compound  symmetry  case  functional  result  expt.
Al₂PAs  R3̄m, #166  -  PBE0  calculated min. direct gap 1.896 eV  -
orthorhombic CdP₂  -  -  HSE12  calculated min. direct gap 2.709 eV  CdP2 (P43212): band gap 2.02 eV (single crystal, 293 K)
pyrite-type ZnO₂  -  +2% uniaxial strain along [110]  DFT-HSE06  calculated min. direct gap 4.485 eV; 50th-percentile optical transition energy 11.88 eV  -
tetragonal SrHfO₃  -  -  PBE0  calculated min. direct gap 6.637 eV  SrHfO3 (Pnma): band gap 6.1 eV (film, spectroscopic ellipsometry)